Formula; Symmetry; System; Functional; Remark; Result; measured
lead metaantimonate (PbSb2O6); P-31m; -; MS2; doubtful: it includes the strain energy of another functional's geometry; formation energy -1.47 eV/atom; -
Bi3SbTe6; -; neutral tellurium vacancy (V_Te) (site 5 of 6) in a sheet, 20 atoms per supercell; rSCAN; doubtful; ionization potential 4.95 eV; -
dibismuth tritelluride (Bi2Te3); R-3m; 2D sheet, 1-layer; PBE+D3(BJ); -; hole mass (harmonic mean over directions) 0.575 m_e; -
NaPSn(11-20) slab; P63mc; 7.7 Å thick film; r²SCAN; -; ionization potential 3.82 eV; -
AsGa2P; Pm; -; MACE-MPA-0 (machine-learned potential); -; volume 22.2 Å³/atom; -
AlGaN6Sr6; P-6; -; PW91; -; volume 19.6 Å³/atom; -
Al4AsP3(010) slab; Cm; 9.8 Å thick film; r²SCAN; -; ionization potential 5.86 eV; -
Cd2Zn3O5; Imm2; -; GGA-PBE; -; formation energy -1.30 eV/atom; -
BeS3Zn2(11-20) slab; P3m1; 3.7 Å thick film; LAK; doubtful: it includes the strain energy of another functional's geometry; surface energy 0.38 J/m2; -
As3PTa4; C2; -; LAK; -; calculated band gap 0.00 eV; -
cadmium silicon diphosphide (CdSiP2); P3m1; -; DFT-LDA; -; density of states within about 0.4 eV of the Fermi level 0.275 states/eV per atom; -
SrCd2As2; P-3m1; La substituting for Sr, under +1.2% of biaxial strain in the (0001) plane (on the ordered crystal's own axes), 1 in 6; GGA-PBE; doubtful: it includes the strain energy of another functional's geometry; substitution energy 0.05 eV; -
Ag2Mg; C2/m; -; GGA-PBE; -; shortest distance between two atoms 2.877 Å; -
double perovskite Ba2MoO6Zn(110) slab; -; 11.6 Å thick film; PBEsol0; -; calculated smallest direct gap 3.914 eV; -
Ga4TeSeS2; P3m1; Si substituting for Ga (site 4 of 4), 1 in 16; vdW-DF-C09; doubtful: it includes the strain energy of another functional's geometry; substitution energy 1.38 eV; -
Si4H; -; sheet; SCAN; -; electron affinity 3.73 eV; -
C2SiTi; P3m1; bismuth incorporated on the titanium sublattice (Bi_Ti) (site 3 of 3), 1 in every 9 substituted; r²SCAN; -; "lattice constant a 3.204 Å; lattice constant c 16.16 Å; mean distance from the doped site to its 4 nearest neighbours 2.227 Å; change in volume per atom 2.239 %"; -
MoSe3Te5W3; Pm; arsenic incorporated on the selenium sublattice (As_Se) (site 1 of 3), 1 in every 6 substituted; r2SCAN+rVV10; -; density of states within about 0.4 eV of the Fermi level 0.270 states/eV per atom; -
BiSb2ScTe6; Cm; 2D sheet, N = 2 layers; HSE; doubtful; ionization potential 5.73 eV; -
face-centered cubic elemental rhodium(111) slab; -; 4.4 Å thick film; GGA-PBE; -; density of states within about 0.2 eV of the Fermi level 1.862 states/eV per atom; -
NbO2; Fddd; -; DFT-LDA; -; "lattice constant a 5.630 Å; lattice constant b 5.633 Å; lattice constant c 8.636 Å; density 6.059 g/cm³; mean distance to the nearest neighbour 1.991 Å; mean distance from Nb to its 6 nearest neighbours 2.035 Å"; NbO2 (tetragonal, I41/a): density 5.9 g/cm³ (theoretical density)
GeLiSi(11-20) slab; R3m; 11.6 Å thick film; r2SCAN+D3(BJ)-ATM; doubtful: it includes the strain energy of another functional's geometry; surface energy 1.09 J/m2; -
GeSiW; Cmmm; -; MACE-MPA-0 (machine-learned potential); -; "shear modulus (Hill average) 162.3 GPa; Young's modulus (Hill average) 393.9 GPa"; -
HfO6Sr2Zr(001) slab; P21/c; 11.7 Å thick film; GGA-PBEsol; -; electron affinity 2.15 eV; -
Li3Sb; Pm-3m; neutral Li vacancy (site 1 of 2), 32-atom cell, Li-rich; r²SCAN; -; formation energy 1.17 eV; -
MnBi2Se2Te2; R-3m; -; MACE-MPA-0+D3(BJ) (machine-learned potential); -; formation energy -0.31 eV/atom; -
ScVTa2O8; Imm2; -; SCAN; -; largest spin moment on one atom 1.808 μB; -
N2ScY(010) slab; C2/m; 8.3 Å thick film; MACE-MPA-0 (machine-learned potential); -; surface energy 2.23 J/m2; -
MoNbW2; C2/m; neutral tungsten vacancy (V_W), relative to the pure elements, supercell of 32 atoms; PET-MAD-S 1.6 (machine-learned potential); -; formation energy 3.36 eV; -
In2PSb(11-20) slab; P3m1; 8.9 Å thick film; GGA-PBE; -; ionization potential 4.93 eV; -
Al5Ga3N8; P3m1; -; PBE+D3; -; "calculated widest gap near the Fermi level 3.085 eV; calculated gap between filled and empty levels 3.085 eV"; -
2H-tungsten(IV) sulfide; -; 2D sheet, N = 2 layers; GGA-PBE; -; electron affinity 3.89 eV; WS2 (R3m): electron affinity 3.62 eV (film, 1 layer, inverse photoemission with UPS)